Calculated properties

- strontium hexafluorozirconate (P312, #149): r2SCAN lowest optical phonon at the zone centre (negative if imaginary) 54.03 cm⁻¹, mean electronic relative permittivity 2.006, long-wavelength refractive index (mean over directions) 1.416, birefringence (extraordinary less ordinary index) 0.027
- ordered W₀.₂₅Mo₀.₇₅Se₂ (P6̄m2, #187): HSE06+D3(BJ) calculated band gap 1.12 eV
- Ga2Si2O7 (C2/m), on the lattice of In2Si2O7: PBEsol calculated band gap 2.00 eV
- I6 Na1 Rb2 Rh1 (P3̄m1, #164): LDA (remark: doubtful) mean electronic relative permittivity 4.681, long-wavelength refractive index (mean over directions) 2.163
- Lu2C3N6 (R32), +1.5% biaxial strain in the (10-10) plane: r2SCAN energy relative to the unstrained cell 3.824 meV/atom, mean in-plane stress, positive in tension 2.743 GPa
- Ca2 La1 Lu1 (P4mm, #99): PBEsol (remark: without LO-TO splitting) highest zone-center phonon frequency 157 cm⁻¹
- zinc blende beryllium sulphide, -1% uniaxial strain along [110]: PBEsol calculated smallest direct gap 5.465 eV
- lithium niobate-type magnesium metatitanate, +2% biaxial strain in the (10-10) plane: PBEsol (remark: without LO-TO splitting) highest zone-center phonon frequency 770 cm⁻¹ [experiment: unstrained MgTiO3 (R-3): highest zone-centre phonon = 714 cm⁻¹ (powder, 293 K, Raman spectroscopy)]
- InVO4 (I41/amd): r2SCAN mean electronic relative permittivity 4.446, long-wavelength refractive index (mean over directions) 2.108, birefringence (extraordinary less ordinary index) 0.136
- ordered SnS₀.₂₅Se₀.₅Te₀.₂₅ (Cmmm, #65): r2SCAN volume 27.6 Å³ per atom
- corundum vanadium(III) oxide (R3̄c, #167), +2% biaxial strain in the (11-20) plane: PBEsol+SOC net magnetic moment 0.44 μB per atom
- Ge2 Mg3 Pt1 Zn3 (P6̄2m, #189): PBEsol resistivity at 300 K 13.6 μΩ cm
- Cd1 Hf1 N2 (R3̄m, #166), on the lattice of MgHfN2: M06 calculated smallest direct gap 4.474 eV
- ordered CaMg₁.₅Zn₀.₅ (R3̄m, #166): PET-OMAD-S (machine-learned potential) shear modulus (Hill average) 18.22 GPa, Young's modulus (Hill average) 45.73 GPa, elastic constant C11 55.96 GPa, elastic constant C12 19.24 GPa, elastic constant C13 17.32 GPa, elastic constant C33 60.51 GPa
- Hf1 I2 Se2 (C2/m, #12): r²SCAN+D3(BJ) formation energy -1.12 eV per atom
- ordered In₀.₇₅Al₀.₂₅P₀.₅As₀.₅ (P3m1, #156), -1.5% uniaxial strain along [1-100]: PBEsol volume 25.2 Å³ per atom
- Ba2InO4 (I4/mmm): r2SCAN formation energy -2.26 eV per atom
- Ag1 Ga1 Se1 Te1 (I2₁2₁2₁, #24): PET-OMAD-S (machine-learned potential) lowest optical phonon at the zone centre (negative if imaginary) 19.23 cm⁻¹
- Ca4YScSe6 (C2/m): HSE06 volume 24.4 Å³ per atom
- NbRu5 (P-62m): PBEsol volume 14.0 Å³ per atom
- Mg8 Ni1 Rh3 (C2/m, #12): SevenNet-l3i5 (machine-learned potential) shear modulus (Hill average) 26.82 GPa, Young's modulus (Hill average) 71.18 GPa, highest zone-centre vibration of the computed cell 305.9 cm⁻¹, energy of mixing from Mg2Rh and Mg2Ni in the I4/mmm structure 0.438 meV/atom, Poisson's ratio (Hill average) 0.327, longitudinal speed of sound in a polycrystal 4.779 km/s
- Au1 Cs3 I2 (Immm, #71): HSE06 lattice constant a 5.442 Å, lattice constant b 7.729 Å, lattice constant c 16.36 Å, density 4.100 g/cm³, mean distance to the nearest neighbour 3.820 Å, mean distance from I to its 6 nearest neighbours 3.883 Å
- Au2 Hf1 Rb2 S4 (C222, #21): r2SCAN volume 26.8 Å³ per atom
- titanium triselenide (P2₁/m, #11): GFN1-xTB (tight binding) (remark: doubtful; without LO-TO splitting) highest zone-center phonon frequency 291 cm⁻¹